Calculated properties

Within EAM (force field), CoFe2Ni (space group P4/mmm) is found to have a bulk modulus B of 141 GPa.
Within DFT (PBEsol), W2Re2SeTe7 (space group P3m1) (remark: doubtful: it includes the strain energy of another functional's geometry) is found to have a ΔE_f of 0.01 eV per atom.
Within HSE06@PBE, ordered Ge0.125Si0.875 (space group Pmm2) (P = 1 GPa) is found to have a calculated bandgap of 1.05 eV.
Na2TiO3 (space group C2/c) was studied in DFT (PBE) (remark: doubtful), where its reciprocal of the direction-averaged inverse hole effective mass equals 1.477 m_e.
Within DFT (PBE), ordered GeS0.5Se0.5 (space group Pmn21) (sheared by +2.4% between the [100] and [001] axes) is found to have a calculated bandgap of 0.94 eV. Experiment gives unstrained GeS0.5Se0.5 (alloy, Pnma) a band gap of 1.28 eV (optical absorption).
Within SevenNet-0 (machine-learned potential), Mg2Cu3O5 (space group R3m) is found to have a volume of 11.9 Å^3/atom.
ZnAl2SiO6 (space group P-3m1) (at 3 GPa) was studied in HSE06@PBE, where its calculated smallest valence-to-conduction band gap at the same k-point equals 2.705 eV.
Within DFT (PBEsol), zinc-blende InAs (space group F-43m) (-3% (001) biaxial strain, out-of-plane dimension fixed) (remark: doubtful: the smearing may have much effect on the result) is found to have a lowest zone-center optical phonon frequency (negative if imaginary) of 225.1 cm⁻¹.